Computed values

DFT-r2SCAN predicts that Sc3AlC (space group P6_3/mmc) (on the lattice of Sc3AlO) (remark: doubtful) has a resistivity at 300 K of 54.5 μΩ cm.
DFT-PBEsol predicts that Nb4CN3 (space group Cmm2) has a resistivity at 300 K of 16.9 μΩ cm.
Measurements on unstrained V2CGe (P63/mmc) find a resistivity of 21 μΩ cm (295 K). DFT-r2SCAN gives V2CGe (space group P63/mmc) (+1.12% shear strain between [1-100] and [11-20]) a resistivity at 300 K of 29.1 μΩ cm.
DFT-PBEsol gives SrAu2PdGe (space group Imm2) a resistivity at 300 K of 21.0 μΩ cm.
DFT-PBEsol predicts that LaAuSi2 (space group R-3m) (on the lattice of LaRhSi2) has a resistivity at 300 K of 29.7 μΩ cm.
DFT-PBEsol gives MgAgZn (space group I4mm) (on the lattice of MgRhZn) a resistivity at 300 K of 4.6 μΩ cm.
DFT-r2SCAN gives MgTaZn2 (space group Fm-3m) (remark: doubtful: two programs disagree under PBEsol) a resistivity at 300 K of 43.7 μΩ cm.
DFT-r2SCAN predicts that Sc3AlO (space group Pm-3m) (on the lattice of Sc3GaO) has a resistivity at 300 K of 29.2 μΩ cm.
DFT-PBEsol gives BaMg2InGa (space group I4mm) a resistivity at 300 K of 18.9 μΩ cm.
DFT-r2SCAN gives HfZrAg2Cu2Al2 (space group P-4m2) a resistivity at 300 K of 23.1 μΩ cm.
DFT-r2SCAN gives SrAgZnGa (space group R3m) a resistivity at 300 K of 29.9 μΩ cm.
DFT-PBEsol gives TiTa2W3 (space group P2/m) a resistivity at 300 K of 13.7 μΩ cm.
DFT-PBEsol predicts that NbW4VC6 (space group P-6m2) has a resistivity at 300 K of 30.4 μΩ cm.
DFT-r2SCAN gives CaRhGeSi2 (space group I4mm) a resistivity at 300 K of 42.5 μΩ cm.
DFT-r2SCAN gives Hf2BSe (space group P63/mmc) (on the lattice of Hf2CSe) a resistivity at 300 K of 23.1 μΩ cm.
DFT-r2SCAN gives W2ZrTiN4 (space group P3m1) a resistivity at 300 K of 70.6 μΩ cm.